Calculated properties

| crystal | space group | system | method | remark | result | experimental value |
|---|---|---|---|---|---|---|
| rhombohedral Ta₂VB₆ | R3̄m, No. 166 | - | PET-OMAD-S (machine-learned potential) | - | G_H 208.9 GPa; Young's modulus (Voigt–Reuss–Hill average) 491.3 GPa; Γ-point frequency of the computational cell's topmost phonon branch 871.6 cm-1; energy of mixing ΔE_mix (reference states: TaB₂ and VB₂, both in space group P6/mmm) 15.11 meV atom⁻¹; VRH Poisson's ratio 0.176; polycrystalline longitudinal sound velocity 7.215 km s⁻¹ | - |
| L12 Pt₃Sn | Pm3̄m, No. 221 | P = 12 GPa | PBEsol | without LO-TO splitting | highest Γ-point phonon frequency 199 cm-1 | - |
| NiAl | P4/mmm | on the lattice of TiAl | LDA | - | average DOS within approximately ±0.2 eV of the Fermi level 0.638 states/eV per atom; average v_F 4.699 10⁵ m/s; largest single-site spin moment (m_max) 0.000 μ_B | - |
| rhombohedral MgGeN₂ | R3m, No. 160 | (0001) biaxial strain, ε = +1.5% | PET-MAD-S 1.6 (machine-learned potential) | - | energy difference ΔE with respect to the unstrained lattice 5.783 meV atom⁻¹; half-trace of the in-plane stress tensor (compression negative) 4.939 GPa | - |
| rhombohedral Ni3Se2 | R32 | - | PET-OMAD-S (machine-learned potential) | without LO-TO splitting | highest Γ-point phonon frequency 280 cm-1 | - |
| face-centered cubic La | - | (001) biaxial strain, ε = +2% | PBE | - | basal-plane ρλ 8.088 10⁻¹⁶ Ω m²; ρλ product along [001] 8.272 10⁻¹⁶ Ω m²; half-trace of the in-plane stress tensor (compression negative) 0.703 GPa | - |
| cubic LiPt₂ | Fd3̄m, No. 227 | - | r2SCAN | - | average DOS within approximately ±0.2 eV of the Fermi level 0.351 states/eV per atom; Drude plasma energy ħω_p averaged over directions 5.740 eV; orientation-averaged ρλ product 12.52 10⁻¹⁶ Ω m² | - |
| trigonal ZrGeC₂ | P3m1, No. 156 | - | HSE06 | - | calculated band gap 2.00 eV | - |
| tetragonal LaSnPb₂ | P4/mmm, No. 123 | - | LDA | - | average volume per atom 27.4 Å³/atom | - |
| Ag | Fm-3m | - | PBEsol+SOC | doubtful | average DOS within approximately ±0.2 eV of the Fermi level 0.270 states/eV per atom | - |
| trigonal Al₂PSb | P3m1, No. 156 | - | PBEsol | - | elastic modulus C33 136.7 GPa; elastic modulus C44 27.00 GPa; VRH Poisson's ratio 0.279; empirical Vickers hardness estimate 5.124 GPa; polycrystalline longitudinal sound velocity 5.632 km s⁻¹; v_t (polycrystal) 3.119 km s⁻¹ | - |
| CaBe2P2 | P-3m1 | - | PBEsol+D3(BJ) | doubtful: it includes the strain energy of another functional's geometry | enthalpy of formation -0.78 eV atom⁻¹ | - |
| w-BN | P6₃mc, No. 186 | - | HSE06@PBE | - | calculated E_g (direct) 9.927 eV | BN (hexagonal (layered), P63/mmc): smallest direct gap 6.42 eV (film, 300 K, photocurrent excitation spectroscopy) |
| InGaAlN3 | P3m1 | -1.6% biaxial strain in the (0001) plane | PBEsol | - | G_H 82.12 GPa; Young's modulus (Voigt–Reuss–Hill average) 214.7 GPa; elastic modulus C11 321.4 GPa; elastic modulus C12 125.7 GPa; elastic modulus C13 97.90 GPa | - |
| zircon-type LuAsO₄ | - | - | PBE | - | average volume per atom 13.0 Å³/atom | volume 12.53 Å³/atom (diffraction) |
| rhombohedral Ti₃W₃Al₂ | R32, No. 155 | - | PBEsol | doubtful | electron-phonon resistivity at 300 K 164.0 μΩ-cm | - |
| tetragonal CuAlTe₂ | I4̄2d, No. 122 | - | PBEsol | - | crystal density 5.333 g/cm³; nearest-neighbor distance averaged over all atoms 2.575 Å; length of lattice vector a 6.002 Å; cell length c 11.95 Å; average Cu-site bond length (4 nearest neighbors) 2.553 Å | density 5.5 g/cm³ (chalcopyrite), a = 5.976, c = 11.8 Å (chalcopyrite, 298 K) |
| cubic TiPdSn | F4̄3m, No. 216 | using the HfPdSn cell parameters | GW (G0W0 from PBE) | - | calculated E_g (direct) 1.360 eV | - |
| tetragonal KLiTe | P4/nmm, No. 129 | - | r2SCAN | - | calculated E_g (direct) 3.112 eV | - |
| trigonal AlBPSb | P3m1, No. 156 | - | r2SCAN | - | v_t (polycrystal) 3.978 km s⁻¹; Debye temperature from elastic constants 486.6 K | - |
| spinel Mg₂SiO₄ | - | +2.4% uniaxial strain parallel to [001] | PBEsol | - | crystal density 3.504 g/cm³; nearest-neighbor distance averaged over all atoms 1.785 Å; shortest Si nearest-neighbour distance 1.677 Å; largest Si–ligand distance in the first coordination shell 1.677 Å; ⟨ε_⊥⟩ -0.578 % | unstrained Mg2SiO4 (ringwoodite, Fd-3m): density 3.562 g/cm³ |
| CsCl-type VRu | - | - | r2SCAN | - | enthalpy of formation -0.28 eV atom⁻¹ | - |
| InSb-I | - | - | PBEsol | - | average volume per atom 34.7 Å³/atom | volume 34.12 Å³/atom (diffraction) |
| tetragonal HfTi₃C₄ | P4/mmm, No. 123 | - | BLYP | - | average volume per atom 11.2 Å³/atom | - |